(CH3)(SiH3)PH on a Si–Ge dimer of Si(100) at +2% strain / CCSD(T) embedded in MP2 / adsorption energy E_ads of the intact molecule (positive if exothermic): 1.48 eV / activation barrier for H transfer: 0.689 eV / dissociated-state binding energy Eb: 2.56 eV / energetic stabilisation on dissociation of the adsorbate: 1.08 eV
EuThF₆ in P6̄m2 / DFT (r2SCAN) (remark: the magnetic order is undecided) / highest magnetic moment on any atom: 6.66 Bohr magnetons / Js: 0.72 T / absolute value of the spin polarization at EF: 100 % / min(E_non-FM) − EFM: 3 meV per magnetic atom
Ba2NiSn3 in Pmmn / DFT-PBE / calculated band gap: 0.00 eV
NiAs-type nickel bismuthide in P6₃/mmc, (101̄0) facet / PET-MAD, on a structure that it relaxed and DFT didn't / ΔE_ads of H* (MLFF energy, MLFF-optimised geometry): -0.50 eV / CH₃ adsorption energy from relaxation with a machine-learned potential: 0.96 eV / ΔE_ads(H) − ΔE_ads(CH₃) (MLIP energies, MLIP-relaxed geometry): -1.46 eV
LaMg₂ in P6₃/mmc / DFT (r2SCAN) / density: 3.66 g cm⁻³ / E_compound − E_competing phases: 13 meV/atom / cohesive energy per atom: 2.59 eV/atom / Fermi-level density of states: 0.96 per eV per atom [lab value: LaMg2 (Fd-3m): density 3.677 g/cm³]
4H-SiC with scandium doping of 10^17 cm⁻³ for a growth temperature of 1425 °C and an anion share of 0.8 / r²SCAN / log10 p (cm^-3): 15.24 / supersaturation (μ − μ_sat): 0.475 eV
InTiSBr₅ in P1̄ / r²SCAN+rVV10 / ΔEf: -1.19 eV/atom
CsRh₂As₂ in I4/mmm, (001) facet / r²SCAN+rVV10 / surface formation energy: 0.48 J/m2
Zn₃S₂F₂ in I4̄m2 / DFT-PBE / total magnetic moment per atom: 0.00 μB per atom
Ba₃NPo in Pm3̄m, (110) facet / r²SCAN+rVV10 / surface formation energy: 0.34 J/m2
LiPt₂Al in Fm3̄m / DFT (r2SCAN) / density: 13.27 g cm⁻³ / E_compound − E_competing phases: 18 meV/atom / cohesive energy per atom: 5.13 eV/atom / Fermi-level density of states: 0.48 per eV per atom
Si: silicon with 1 As and 2 C added, and 2 Si removed, structure e7daf0 / PBEsol / energy relative to the initial configuration: -1.67 eV
L12 TiIr₃ in Pm3̄m / DFT (r2SCAN) / ΔEf: -0.78 eV/atom
LaMgGa in P6̄2m / DFT (r2SCAN) / average volume per atom: 25.6 Å^3/atom [lab value: volume 25.56 Å³/atom (diffraction)]
LaIrIn in P-62m, (10-10) surface / PET-MAD / E_ads(N₂, molecular) (MLIP energies and geometries): -0.38 eV
30 nm of silicon doped with arsenic to 1×10²¹ cm⁻³ over a background boron concentration of 1×10¹⁸ cm⁻³ following a 0.024 s anneal at 1250 °C with 0.8 times the interstitial density / PBEsol / extent of dopant drive-in: 5.00 nm / sheet resistance: 188 Ω/sq / junction abruptness: 0.598 nm/decade / active surface doping concentration: 22.0 10¹⁹ cm⁻³